C20H8F6O6 (P-1): calculated and measured properties

### Volume
| source | value | notes |
|---|---|---|
| r2SCAN+rVV10 | 10.74 Å³/atom | calculated |
| experiment | 11.44 Å³/atom | 150 K, diffraction |